Simulation summary

Y$_{4}$AlSiO$_{8}$N in No. 14 by HSE06 → computed bandgap 5.24 eV; vs experimental value: band gap = 4.56 eV (powder, 295 K, diffuse reflectance)
KGaGeTe$_{3}$ in No. 63 by r2SCAN+rVV10 → computed bandgap 0.00 eV
MgCr$_{3}$(SO$_{4}$)$_{6}$ in No. 146 by r2SCAN+U → computed bandgap 0.19 eV
Tl$_{2}$NbSCl$_{5}$ in No. 107 by HSE06 → computed bandgap 2.50 eV
RbCoNp$_{2}$S$_{4}$ in No. 63 by HSE06 → computed bandgap 0.08 eV
Ni$_{3}$PtO$_{2}$(BO$_{3}$)$_{2}$ in No. 12 by HSE06 → computed bandgap 3.58 eV
Li3TmSc2Se6 in C2/m by HSE06 (remark: 4f levels left out) → computed bandgap 2.16 eV
NiMnPdS$_{4}$ in No. 74 by HSE06 → computed bandgap 0.00 eV
Sb$_{4}$As$_{2}$Se$_{3}$ in No. 12 by GW (G0W0 from HSE06) → computed bandgap 0.00 eV
Pb$_{2}$NpTeO$_{8}$ in No. 14 by HSE06 → computed bandgap 3.05 eV
Li$_{5}$FeSi$_{2}$O$_{8}$ in No. 5 by HSE06 → computed bandgap 4.02 eV
NbS$_{2}$ICl in No. 2 by HSE06 → computed bandgap 2.31 eV
V$_{12}$RhSi$_{3}$ in No. 47 by r²SCAN → computed bandgap 0.00 eV
Sr$_{2}$Au$_{4}$Zn$_{3}$Sn in No. 115 by r²SCAN → computed bandgap 0.00 eV
C12H16N6NiO2S2 in P-1 by HSE06 → computed bandgap 3.22 eV
TlCu$_{3}$Se$_{2}$ in No. 12 by HSE06 → computed bandgap 0.76 eV